Relaxed structures from a DFT study of cubic ZnS (F-43m) with I on 1.56% of the S sites (4.0×10²⁰ cm⁻³); periodic array of neutral dopants, at the undoped r2SCAN lattice

They can include metastable forms, forms that only their symmetry keeps from distorting, and reference structures, such as a clean host or a free molecule. Many lattices were held, and may come from another functional.

A doped cell (1 I, 63 S and 64 Zn atoms), relaxed in r2SCAN on the undoped crystal's lattice:
128
Lattice="0 10.7802 10.7802 10.7802 0 10.7802 10.7802 10.7802 0" pbc="T T T"
Zn 5.386 5.394 0.009
S 1.349 1.345 1.345
S 4.044 4.042 1.349
S 6.738 6.736 1.349
S 9.435 9.431 1.345
Zn 0.028 2.697 2.697
Zn 5.392 2.697 2.697
Zn 2.704 5.394 2.691
Zn 8.083 5.388 2.697
Zn 5.386 8.076 2.691
Zn 8.083 10.752 2.697
S 4.044 1.349 4.042
S 1.357 4.043 4.043
S 6.738 4.043 4.043
S 4.044 6.736 4.043
S 9.431 6.736 4.042
S 6.738 9.423 4.043
S 12.128 9.433 4.027
S 9.472 12.089 4.028
Zn 5.386 0.009 5.394
Zn 2.704 2.691 5.394
Zn 8.083 2.697 5.388
Zn 0.028 5.388 5.388
Zn 5.392 5.388 5.388
Zn 10.771 5.394 5.394
Zn 2.701 8.079 5.393
Zn 8.089 8.076 5.394
Zn 13.446 8.115 5.402
Zn 5.393 10.752 5.388
Zn 10.81 10.751 5.402
Zn 8.311 13.249 5.616
S 6.738 1.349 6.736
S 4.044 4.043 6.736
S 9.431 4.042 6.736
S 1.349 6.74 6.74
S 6.737 6.736 6.736
S 12.125 6.739 6.739
S 4.04 9.431 6.74
S 9.434 9.43 6.739
S 14.822 9.435 6.739
S 12.13 12.127 6.739
S 6.723 12.089 6.777
S 9.472 14.837 6.777
Zn 5.386 2.691 8.076
Zn 2.701 5.393 8.079
Zn 8.089 5.394 8.076
Zn 13.446 5.402 8.115
Zn 0.002 8.087 8.087
Zn 5.387 8.079 8.079
Zn 10.781 8.086 8.086
Zn 16.159 8.115 8.115
Zn 2.694 10.779 8.087
Zn 8.097 10.751 8.115
Zn 13.474 10.779 8.086
Zn 5.393 13.478 8.113
Zn 10.81 13.464 8.115
Zn 8.083 16.168 8.113
S 9.435 1.345 9.431
S 6.738 4.043 9.423
S 12.128 4.027 9.433
S 4.04 6.74 9.431
S 9.434 6.739 9.43
S 14.822 6.739 9.435
S 1.348 9.433 9.433
S 6.722 9.433 9.433
S 12.128 9.433 9.433
S 17.533 9.433 9.433
S 4.04 12.125 9.435
S 9.434 12.127 9.435
S 14.822 12.127 9.43
S 6.738 14.823 9.442
S 12.128 14.838 9.433
S 9.435 17.521 9.435
Zn 8.083 2.697 10.752
Zn 5.393 5.388 10.752
Zn 10.81 5.402 10.751
Zn 2.694 8.087 10.779
Zn 8.097 8.115 10.751
Zn 13.474 8.086 10.779
Zn 0.002 10.779 10.779
Zn 5.387 10.786 10.786
Zn 10.781 10.779 10.779
Zn 16.159 10.751 10.751
Zn 2.701 13.472 10.786
Zn 8.089 13.471 10.789
Zn 13.446 13.464 10.751
Zn 10.774 16.173 10.786
Zn 8.088 18.859 10.786
S 9.472 4.028 12.089
S 12.13 6.739 12.127
S 6.723 6.777 12.089
S 4.04 9.435 12.125
S 9.434 9.435 12.127
S 14.822 9.43 12.127
S 6.737 12.129 12.129
S 12.125 12.127 12.127
S 17.532 12.089 12.089
S 9.431 14.823 12.129
S 14.784 14.837 12.089
S 12.126 17.521 12.125
Zn 8.311 5.616 13.249
Zn 15.944 13.249 13.249
Zn 5.393 8.113 13.478
Zn 10.81 8.115 13.464
Zn 2.701 10.786 13.472
Zn 8.089 10.789 13.471
Zn 13.446 10.751 13.464
Zn 10.771 13.471 13.471
Zn 13.447 16.168 13.478
Zn 10.774 18.859 13.472
S 9.472 6.777 14.837
S 6.738 9.442 14.823
S 12.128 9.433 14.838
S 9.431 12.129 14.823
S 14.784 12.089 14.837
S 12.118 14.823 14.823
I 17.518 14.823 14.823
S 14.784 17.557 14.808
Zn 8.083 8.113 16.168
Zn 10.774 10.786 16.173
Zn 13.447 13.478 16.168
Zn 15.944 16.396 16.396
S 9.435 9.435 17.521
S 12.126 12.125 17.521
S 14.784 14.808 17.557
S 17.532 17.557 17.557
Zn 8.088 10.786 18.859
Zn 10.774 13.472 18.859
